First-principles data

compound; space group; case; lab value; method; remark; result
wurtzite BeO; P63mc; at 10 GPa; "BeO (P63mc) at ambient pressure: Poisson's ratio = 0.26 (ceramic), longitudinal speed of sound = 12.15 km/s (298 K), transverse speed of sound = 7.41 km/s (298 K); BeO (bromellite, P63mc) at ambient pressure: C44 = 153 GPa (298 K); BeO (hexagonal, P63mc) at ambient pressure: Debye temperature = 1260 K; BeO (wurtzite, P63mc) at ambient pressure: C33 = 491.6 GPa (298 K, ultrasonic)"; PBEsol; -; "elastic stiffness c33 532.1 GPa; elastic stiffness c44 142.6 GPa; VRH Poisson's ratio 0.239; longitudinal wave velocity of the polycrystalline aggregate 12.23 km/s; transverse elastic wave velocity in the polycrystal 7.162 km/s; Debye temperature (elastic) 1261 K"
hcp Hf; P63/mmc; +2% biaxial strain in the (0001) plane; -; r2SCAN; -; "density of electronic states g(E) within roughly 0.2 eV on either side of the Fermi level 0.659 states/eV per atom; mean magnitude of the group velocity on the Fermi surface 4.793 10⁵ m/s; direction-averaged Drude plasma frequency 4.329 eV; ħω_p,ab 4.341 eV; Drude plasma energy ħω_p along the c axis 4.303 eV; orientation-averaged ρλ product 13.94 10⁻¹⁶ Ω m²"
D022 niobium trialuminide; I4/mmm, No. 139; -; -; PBEsol; -; Debye temperature (elastic) 642.3 K
NaCl-type lanthanum monotelluride; -; -; -; WC; -; "density of electronic states g(E) within roughly 0.2 eV on either side of the Fermi level 0.694 states/eV per atom; mean magnitude of the group velocity on the Fermi surface 6.371 10⁵ m/s"
Mo (molybdenum); Im3̄m, No. 229; -0.8% biaxial strain in the (001) plane; -; spline MEAM (force field); -; "E_strained − E_unstrained 3.035 meV atom⁻¹; mean in-plane stress (negative in compression) -3.870 GPa"
Li₃Ag; Pm3̄m, No. 221; -; -; PBEsol; -; V/N 16.2 Å³ per atom
RbLaO₂; R3̄m, No. 166; at 2.5 GPa; -; PBEsol; -; calculated VBM–CBM gap 3.26 eV
hexagonal nickel antimonide; -; +3% uniaxial strain along [0001], other dimensions held; -; PBEsol; -; calculated VBM–CBM gap 0.00 eV
Mo₂CGe; P6̄m2, No. 187; -; -; PBEsol; -; V/N 12.7 Å³ per atom
beta1-trinickel silicide; -; at 1.5 GPa; Ni3Si (Pm-3m) at ambient pressure: resistivity = 90 μΩ cm (295 K, upper end of the range 80–90 quoted in a review's table); PBEsol; doubtful; ρ(300 K) 35.3 μΩ-cm
AuSb2; Pa-3; -; -; PBEsol; -; "density of electronic states g(E) within roughly 0.4 eV on either side of the Fermi level 0.408 states/eV per atom; isotropic shear modulus μ (Hill approximation) 28.70 GPa; VRH-averaged elastic modulus E 77.61 GPa; elastic stiffness c11 137.7 GPa; elastic stiffness c12 62.17 GPa; elastic stiffness c44 23.87 GPa"
VWSi4; P4/mmm; -; -; PBE; -; V/N 13.3 Å³ per atom
CaZn₂Sb₂; P3̄m1, No. 164; at 0.5 GPa; -; LDA; -; density of electronic states g(E) within roughly 0.2 eV on either side of the Fermi level 0.046 states/eV per atom
NaH (sodium hydride); Fm3̄m, No. 225; at 3 GPa; NaH (Fm-3m): bulk modulus = 19.4 GPa (powder, high-pressure X-ray diffraction); PBE; -; bulk elastic modulus 34 GPa
TaSiC₂; P3m1, No. 156; -; -; PBEsol; -; bulk elastic modulus 208 GPa
LaCo2B2; I4/mmm; +3% uniaxial strain along [001], other dimensions held; -; r2SCAN; -; "ρ0λ along c 12.77 10⁻¹⁶ Ω m²; E_strained − E_unstrained 6.969 meV atom⁻¹; σ_uniaxial (tensile > 0) 5.568 GPa"